| crystal | space group | system | theory | average volume per atom [Å³ per atom] | observed |
|---|---|---|---|---|---|
| C6H6Se4 | P21 | at 0.5 GPa | r2SCAN+D3(BJ) | 13.3 | - |
| MgB2GeN4 | I-42m, no. 121 | - | DFT (LDA) | 8.3 | - |
| Ti2SnZrS8 | P3m1, no. 156 | - | rev-vdW-DF2 | 20.8 | - |
| Cu3VSe2Te2 | Cmm2, no. 35 | P1 order | DFT (PBEsol) | 22.8 | - |
| Nb2ZnAl3 | R-3m, no. 166 | - | DFT (PBEsol) | 15.2 | - |
| Mg3ZnN2O | P4/mmm | - | TM | 11.1 | - |
| C14H12O8S4 | P-1, no. 2 | -1% biaxial strain in the (001) plane | r2SCAN+D3(BJ) | 10.9 | unstrained C14H12O8S4 (P-1): volume = 11.43 Å³/atom (100 K, diffraction) |
| LaNi3PtIn6 | Amm2, no. 38 | - | SevenNet-0 (machine-learned potential) | 19.8 | - |
| CaNi5Se6 | C2/m, no. 12 | - | DFT (PBEsol) | 16.7 | - |
| Fe2Pt3Ni2 | C2/m, no. 12 | - | MACE-MPA-0 (machine-learned potential) | 13.5 | - |
| LiRuO3 | R-3m, no. 166 | - | DFT (PBEsol) | 12.0 | - |
| BaAl4O7 | C2/c, no. 15 | - | DFT (r2SCAN) | 13.8 | - |
| TaTe2 | Pa-3 | - | r2SCAN+rVV10 | 26.6 | TaTe2 (C2/m): volume = 26.32 Å³/atom (diffraction) |
| Sc3CuO | P4/mbm, no. 127 | - | DFT (LDA) | 15.1 | - |
| Pt2PdNi3 | P3m1 | - | hybrid DFT (HSE06) | 13.7 | - |
| CsRbPtC2 | P3m1, no. 156 | - | HISS+SOC | 27.8 | - |
| Ba2ZrTiO6 | P4/mmm, no. 123 | - | DFT (LDA) | 13.3 | - |
| Pd8Ag | I4/mmm, no. 139 | +1.2% biaxial strain in the (001) plane | DFT (r2SCAN) | 15.3 | - |
| TaNb3As2P2 | C2 | - | DFT (r2SCAN) | 16.7 | - |
| CdSnSSe | Pmm2, no. 25 | at 4 GPa | rVV10 | 23.2 | - |
| PbLaN | P4/nmm | - | DFT (PBEsol) | 25.0 | - |
| RhTeCl | C2/m, no. 12 | - | rev-vdW-DF2 | 23.0 | - |
| ZnIn8 | I4/mmm, no. 139 | at 2 GPa | DFT (PBEsol) | 23.2 | - |
| ordered Zr0.5Ti0.5Ir3 | Fm-3m, no. 225 | -1.6% uniaxial strain along [001] | TM | 14.7 | - |